First-principles data

crystal & symmetry & theory & result & experiment \\
\hline
monoclinic K$_{2}$ZrGe$_{2}$O$_{7}$ & C2/c, no. 15 & r²SCAN & elastic tensor component C$_{44}$ 39.9 GPa; elastic tensor component C$_{55}$ 31.8 GPa; elastic tensor component C$_{66}$ 41.4 GPa; elastic tensor component C$_{15}$ -23.3 GPa; elastic tensor component C$_{25}$ 6.4 GPa; elastic tensor component C$_{35}$ -7.6 GPa & - \\
monoclinic Ta$_{2}$NiSe$_{7}$ & C2/m, no. 12 & r2SCAN+rVV10 & mean atoms-in-molecules (AIM) basin volume for Ni 10.9 Å3; mean atoms-in-molecules (AIM) basin volume for Ta 12.8 Å3; mean atoms-in-molecules (AIM) basin volume for Se 25.6 Å3 & - \\
orthorhombic K$_{4}$PI & Pnma, no. 62 & r2SCAN+rVV10 & d$_{NN}$(K–P) 3.24 Å; d$_{NN}$(K–I) 3.51 Å & - \\
rhombohedral Sr$_{5}$Al$_{9}$ & R$\bar{3}$m, no. 166 & r²SCAN & rigidity modulus 34.5 GPa; tensile modulus 82.7 GPa; Poisson's ratio 0.20; volumetric mass density 3.20 g/cm^3; modulus of hydrostatic compression 46.0 GPa; A^U 0.25 & - \\
LaZn5 & Cmmm & r²SCAN & mean atoms-in-molecules (AIM) charge on La 1.32 e; mean atoms-in-molecules (AIM) charge on Zn -0.26 e & - \\
tetragonal SrYF$_{5}$ & P4/mmm, no. 123 & r²SCAN & electric field gradient (EFG) V$_{zz}$ at strontium nuclei 1.52 ×10²¹ V/m²; quadrupole asymmetry parameter for strontium 0.00; modulus of the strontium nuclear quadrupole coupling e²Qq/h 11.2 MHz; highest Sr NQR frequency 1.87 MHz; electric field gradient (EFG) V$_{zz}$ at yttrium nuclei 1.74 ×10²¹ V/m²; quadrupole asymmetry parameter for yttrium 0.00 & - \\
trigonal TiCl$_{3}$ (titanium trichloride) & P3$_{1}$, no. 144 & r2SCAN+U+rVV10 shifted to the HSE06 gap & ordinary refractive index at 589 nm 2.01; refractive index along the c axis at 589 nm 1.95 & TiCl3 (P63/mcm): refractive index 1.85 (at 700 nm, optical interference during film growth) \\
orthorhombic CaIrGa$_{3}$Al & Pmma, no. 51 & r²SCAN & worst-axis ρ$_{0λ}$ 31.7 ×10⁻¹⁶ Ω m² & - \\
rhombohedral Na$_{3}$Tl$_{3}$VCl$_{8}$ & R$\bar{3}$m, no. 166 & r2SCAN+U+rVV10 shifted to the HSE06 gap & ordinary refractive index at 589 nm 1.85; refractive index along the c axis at 589 nm 1.93 & - \\
Ca2MnIrO6 & C2/m & r2SCAN+U & electronic DOS at the Fermi energy 0.13 per eV per atom & - \\
rhombohedral Sc$_{5}$Hf$_{3}$N$_{8}$ & R$\bar{3}$m, no. 166 & r²SCAN & mean atoms-in-molecules (AIM) basin volume for Sc 8.8 Å3; mean atoms-in-molecules (AIM) basin volume for Hf 10.8 Å3; mean atoms-in-molecules (AIM) basin volume for N 13.3 Å3 & - \\
GdRhCl6 & C2, No. 5 & r2SCAN+rVV10 shifted to the HSE06 gap & refractive index at 589 nm for light polarized nearly perpendicular to the ab plane 2.00; index of refraction at 589 nm along a principal axis tilted 6° from a 2.05; refractive index along the b axis at 589 nm 2.05 & - \\